Simulation summary

We ran r²SCAN on KO₈P₂Pt in C2/m (remark: the magnetic order is undecided) and found that its highest magnetic moment on any atom is 0.17 μB, its spontaneous magnetization is 0.00 T, its magnitude of the spin polarization at the Fermi level is 0.0 % and its energy advantage of parallel spin alignment over the best alternative arrangement is -1 meV per magnetic atom.
When rubidium potassium platinum carbide (RbK₃Pt₂C₄) in P6₃mc is calculated with r²SCAN, the mass density is 4.38 g/cm³, the decomposition energy (negative if stable) is 32 meV atom⁻¹ and the cohesive energy of the solid is 4.66 eV/atom.
We ran r²SCAN on pseudobrookite-type ferrous dititanate and found that its cell volume per atom is 11.4 Å3/atom. In experiments on it, the volume is 11.62 Å³/atom (diffraction).
We ran HSE06 on silver aluminum telluride (AgAl₃Te₅) in Cc and found that its calculated direct gap Eg^dir is 2.22 eV.
When Cd₂GeO₆Ti in R3̄ is calculated with HSE06, the calculated direct gap Eg^dir is 4.05 eV, the mass density is 6.91 g/cm³ and the decomposition energy (negative if stable) is 78 meV atom⁻¹.
When Tl4SiS4 in P-421c is calculated with PBE, the ΔHf is -0.53 eV/atom.
When copper chloride (CuCl₄) in P2₁/c is calculated with r2SCAN+rVV10 (remark: the magnetic order is undecided), the highest magnetic moment on any atom is 0.56 μB, the spontaneous magnetization is 0.00 T and the energy advantage of parallel spin alignment over the best alternative arrangement is -0.3 meV per magnetic atom.
We ran r²SCAN on thallium barium lanthanum iodide (TlBaLaI₆) in P312 and found that its net magnetization is 0.00 μ_B/atom.